Measurements on CdGa2S4 (I-4) find a volume of 22.37 Å³/atom (diffraction). PBE0 predicts that defect chalcopyrite CdGa2S4 [I-4, No. 82] has a volume of 23.0 Å³ per atom. Experimentally, I (Cmce) has a volume of 41.15 Å³/atom (100 K, diffraction). rVV10 predicts that orthorhombic I [Cmce] has a volume of 41.5 Å³ per atom. In experiments on TlCuSe2 (I-42d), the volume is 24.81 Å³/atom (diffraction). r²SCAN-L gives chalcopyrite TlCuSe2 a volume of 26.2 Å³ per atom. Experimentally, Mn3Sn (P63/mmc) has a volume of 15.77 Å³/atom (diffraction). r²SCANh predicts that the Mn-Sn compound Mn3Sn [P6_3/mmc, No. 194] has a volume of 17.8 Å³ per atom. As measured, InCl (P213) has a volume of 29.56 Å³/atom (diffraction). DFT-LDA gives alpha-InCl [P213] a volume of 25.8 Å³ per atom. In experiments on Pb2O3 (P21/c), the volume is 15.28 Å³/atom (diffraction). optB88-vdW predicts that lead oxide (Pb2O3) [P2_1/c, No. 14] has a volume of 16.0 Å³ per atom. As measured, LiF (Fm-3m) has a volume of 8.17 Å³/atom (diffraction). r²SCAN+D3 gives lithium fluoride (LiF) a volume of 7.8 Å³ per atom. In the lab, Ba3NiTa2O9 (P-3m1) shows a volume of 13.53 Å³/atom (diffraction). r²SCANh predicts that barium nickel tantalum oxide (Ba3NiTa2O9) [P-3m1, No. 164] has a volume of 13.5 Å³ per atom. In the lab, YCu2 (Imma) shows a volume of 18.07 Å³/atom (diffraction). r²SCANh gives YCu2 [Imma] a volume of 17.8 Å³ per atom. PBE+D3 predicts that wurtzite-derived ZnSiN2 has a volume of 10.3 Å³ per atom. In experiments on Rb2ZrF6 (P-3m1), the volume is 17.60 Å³/atom (diffraction). BEEF-vdW gives rubidium zirconium fluoride (Rb2ZrF6) [P-3m1, No. 164] a volume of 19.2 Å³ per atom. In experiments on YGa (Cmcm), the volume is 23.79 Å³/atom (diffraction). MACE-MPA-0 (a learned potential that was trained on PBE), at its own relaxed structure and not DFT's predicts that the Y-Ga compound YGa [Cmcm, No. 63] has a volume of 24.1 Å³ per atom. r²SCAN0 predicts that potassium tin sulfide (K2Sn2S5) [C2/c, No. 15] has a volume of 26.6 Å³ per atom. Experiment gives LaCoGe3 (I4mm) a volume of 18.67 Å³/atom (diffraction). r2SCAN meta-GGA gives lanthanum cobalt germanide (LaCoGe3) [I4mm, No. 107] a volume of 18.6 Å³ per atom. Experimentally, ZrGeO4 (I41/a) has a volume of 10.41 Å³/atom (diffraction). DFT (PBEsol) predicts that scheelite-type ZrGeO4 has a volume of 10.4 Å³ per atom. When KNO3 (Pnma) is measured, the volume is 15.96 Å³/atom (298 K, diffraction). HSEsol predicts that niter (KNO3) has a volume of 15.5 Å³ per atom. As measured, BaZnF4 (Cmc21) has a volume of 14.85 Å³/atom (295 K, diffraction). r2SCAN meta-GGA gives BaZnF4 [Cmc21] a volume of 14.8 Å³ per atom. PBE+D3 gives CrOCl [Pmmn, No. 59] a volume of 15.9 Å³ per atom. In experiments on RuS2 (Pa-3), the volume is 14.72 Å³/atom (diffraction). BEEF-vdW predicts that pyrite-type RuS2 has a volume of 15.3 Å³ per atom. Experimentally, CsGdHgSe3 (Cmcm) has a volume of 30.58 Å³/atom (153 K, diffraction). DFT (PBEsol) gives cesium gadolinium mercury selenide (CsGdHgSe3) [Cmcm, No. 63] a volume of 30.8 Å³ per atom. AM05 gives BaLa2In2S7 [Pbam] a volume of 24.0 Å³ per atom. Experimentally, AgIO3 (Pca21) has a volume of 15.94 Å³/atom (diffraction). revPBE gives AgIO3 [Pca2_1, No. 29] a volume of 19.3 Å³ per atom. rVV10 predicts that barium vanadium oxide (BaV6O11) [P6_3/mmc, No. 194] has a volume of 11.0 Å³ per atom. In the lab, ZnB12O14(OH)10 (P21/c) shows a volume of 8.94 Å³/atom (296 K, diffraction). rVV10 gives ZnB12O14(OH)10 [P2_1/c, No. 14] a volume of 9.0 Å³ per atom. When Pd2Ga (Pnma) is measured, the volume is 14.43 Å³/atom (295 K, diffraction). revTPSS predicts that the Pd-Ga compound Pd2Ga [Pnma, No. 62] has a volume of 14.3 Å³ per atom. Measurements on CsIO3 (R3m) find a volume of 20.37 Å³/atom (296 K, diffraction). vdW-DF3-opt2 predicts that CsIO3 [R3m, No. 160] has a volume of 19.7 Å³ per atom. Experimentally, LuH2 (Fm-3m) has a volume of 10.62 Å³/atom (diffraction). OFR2 predicts that fluorite-type LuH2 has a volume of 10.2 Å³ per atom. Experimentally, MnS (F-43m) has a volume of 21.95 Å³/atom (diffraction). LAK gives beta-MnS [F-43m, No. 216] a volume of 22.3 Å³ per atom. Experiment gives Bi4Si3O12 (I-43d) a volume of 14.32 Å³/atom (diffraction). SCAN gives Bi4Si3O12 [I-43d] a volume of 14.3 Å³ per atom. Experimentally, OsP2 (Pnnm) has a volume of 14.45 Å³/atom (120 K, diffraction). optB88-vdW predicts that marcasite-type OsP2 has a volume of 15.1 Å³ per atom. Experimentally, Tl2SnS3 (C2/m) has a volume of 27.15 Å³/atom (diffraction). optB86b-vdW predicts that thallium tin sulfide (Tl2SnS3) [C2/m, No. 12] has a volume of 27.3 Å³ per atom. Experiment gives Ca (Fm-3m) a volume of 43.93 Å³/atom (298 K, diffraction). DFT (PBEsol) gives fcc Ca [Fm-3m] a volume of 40.6 Å³ per atom.